At the DFT-r2SCAN level, HfGe2O6 (space group C2/c, no. 15) shows a calculated lowest direct bandgap of 4.68 eV. At the DFT-HSE06 level, lithium orthoborate (space group P21/c, no. 14) shows a calculated lowest direct bandgap of 7.35 eV. According to DFT-HSE06, SrZn2O3 (space group Cmc21, no. 36) has a calculated lowest direct bandgap of 3.30 eV. At the DFT-HSE06 level, CaAlO(BO3) (space group Ccc2, no. 37) shows a calculated lowest direct bandgap of 6.59 eV. According to DFT-HSE06, Ag2BeSiS4 (space group I-4, no. 82) has a calculated lowest direct bandgap of 3.52 eV. According to DFT-HSE06, CsAsCl4 (space group Pbcm, no. 57) has a calculated lowest direct bandgap of 4.30 eV. At the DFT-HSE06 level, CuGa2AsSe2 (space group I-4m2) shows a calculated lowest direct bandgap of 0.94 eV. At the DFT-HSE06 level, BaV3O8 (space group P21/m) shows a calculated lowest direct bandgap of 3.20 eV, a crystallographic density Dx of 4.25 g/cm3 and a decomposition energy (negative if stable) of -5 meV/atom. According to DFT-HSE06, TbWB4 (space group Pbam, no. 55) (remark: 4f levels left out) has a calculated lowest direct bandgap of 0.53 eV and a calculated Eg (with SOC) of 0.37 eV. According to DFT-HSE06, SnI2Cl2 (space group C2/c) has a calculated lowest direct bandgap of 3.30 eV and a calculated Eg (with SOC) of 3.07 eV. According to DFT-HSE06, MgZnTe2 (space group Pmn21) has a calculated lowest direct bandgap of 2.70 eV. At the DFT-HSE06 level, wurtzite zinc selenide (space group P63mc, no. 186) shows a calculated lowest direct bandgap of 2.46 eV. Measurements on it find a band gap of 2.8 eV (wurtzite, 300 K, direct). According to DFT-HSE06, FeAlTiO5 (space group Cmc21, no. 36) has a calculated lowest direct bandgap of 3.81 eV. At the DFT-HSE06 level, Ca2ZrTiGe2O10 (space group P-1, no. 2) shows a calculated lowest direct bandgap of 5.08 eV. At the DFT-HSE06 level, Rb3Ca2Cl7 (space group I4/mmm, no. 139) shows a calculated lowest direct bandgap of 6.42 eV. According to DFT-HSE06, scandium chromite (space group Pnma, no. 62) has a calculated lowest direct bandgap of 4.35 eV, a crystallographic density Dx of 4.86 g/cm3 and a decomposition energy (negative if stable) of 34 meV/atom. At the DFT-HSE06 level, ilmenite zinc metastannate shows a calculated lowest direct bandgap of 3.44 eV. Measurements on it find a band gap of 3.7 eV (powder, optical absorption). According to DFT-HSE06, K5AgI4 (space group I4/mmm, no. 139) has a calculated lowest direct bandgap of 2.39 eV. At the DFT-HSE06 level, HfGeTe4 (space group Cmc21) shows a calculated lowest direct bandgap of 0.76 eV. According to DFT-HSE06, Al4As3P (space group P-43m, no. 215) has a calculated lowest direct bandgap of 2.01 eV. According to DFT-HSE06, WMo3Se8 (space group P-6m2, no. 187) has a calculated lowest direct bandgap of 1.69 eV. According to DFT-HSE06, SbSiTe3 (space group R-3) has a calculated lowest direct bandgap of 1.13 eV. Measurements on it find a band gap of 0.6 eV (powder, optical absorption edge). According to DFT-r2SCAN, Ag2HgTeBr2 (space group Cmc21, no. 36) has a calculated lowest direct bandgap of 1.85 eV and a calculated Eg (with SOC) of 1.72 eV. According to DFT-HSE06, Na3ScCl6 (space group P21/c) has a calculated lowest direct bandgap of 5.66 eV.